Compound; Space group; System; lab value; Functional; Result
Cs2 I4 Zn1; P2_1/m; -; -; HSE; computed smallest direct gap 4.18 eV
La5 N9 Si3; Cmce; -; -; r²SCAN; E_form -1.6 eV atom⁻¹
SrTh3Au2; P4/mmm; -; -; r²SCAN; total magnetic moment per atom 0.0 Bohr magnetons per atom
ThFe2GeSi; I4mm; -; -; r²SCAN; "calculated density 8.66 g/cm³; cohesive energy 5.25 eV atom⁻¹; total DOS at the Fermi energy 0.422 per eV per atom"
Au1 La1 O2; R-3m; -; -; r²SCAN; "calculated density 7.87 g/cm³; cohesive energy 5.63 eV atom⁻¹"
La1 N1; R3m; -; La1 N1 (Fm-3m): volume 18.30 Å³/atom (diffraction); BEEF-vdW; cell volume per atom 19 Å^3/atom
Ag2RhO2; P-3m1; face: (0 0 1); -; PET-OMat, on slabs that it relaxed and DFT didn't; "weighted surface energy of the Wulff shape (slabs relaxed by MLIP only) 0.75 J/m^2; area fraction of the dominant facet family in the Wulff shape (slabs relaxed by MLIP only) 51 %; flatness of the Wulff polyhedron from surface slabs optimised solely by an ML potential 1.42; elongation ratio of the Wulff construction (ML-potential-relaxed slabs, no DFT relaxation) 1; Wulff shape sphericity from slabs relaxed only with a machine-learned potential 0.88; fraction of the equilibrium crystal shape covered by {001} facets, from slabs relaxed only with a machine-learned potential 35 %"
As2 Bi1 O8 Tl1; I-4; -; -; HSE; computed electronic band gap 2.7 eV